DFT results

formula & space group & system & expt. & functional & remark & result \\
\hline
B19 PtTi & - & uniaxially strained by +4.5% along [001] & - & MEAM (force field) & - & wavenumber of the lowest-lying optical phonon at the Brillouin zone centre (negative if imaginary) 97.51 1/cm \\
RhTeY & F-43m, #216 & biaxially strained by -1.6% in the (111) plane & - & r2SCAN & - & V/N 22.5 Å³/atom \\
BaCuGe2Si & I4mm, #107 & - & - & PBEsol & - & ab-plane electron-phonon resistivity at 300 K 8.546 μΩ cm; 300 K lattice-scattering resistivity along c 53.19 μΩ cm; λep 0.258; electron mean free path at 300 K 17.05 nm \\
K2TiTaO6 & Fm-3m & - & - & r2SCAN & - & λep 0.212; electron mean free path at 300 K 4.241 nm \\
CFO3Rb2Tl & P21/m, #11 & - & - & r2SCAN & - & highest zone-center phonon frequency of the computed cell 1453 1/cm \\
CoSi & Pnma & +2.4% biaxial strain in the (001) plane & unstrained CoSi (P213): highest zone-centre phonon 420 cm⁻¹ (single crystal, infrared reflectivity) & HSE06 & without LO-TO splitting & ω_max(Γ) 408 1/cm \\
B19 IrMo & Pmma, #51 & - & band gap 0 eV (a metal, no gap) & PBEsol+DMFT & - & computed electronic band gap 0.00 eV \\
TaTi5 & P-62m, #189 & - & - & EAM (force field) & doubtful: the cell is unstable against strain in DFT & G_VRH 31.75 GPa; Young's modulus (Voigt–Reuss–Hill average) 86.86 GPa; C11 145.4 GPa; C12 103.9 GPa; C13 69.75 GPa; C33 211.1 GPa \\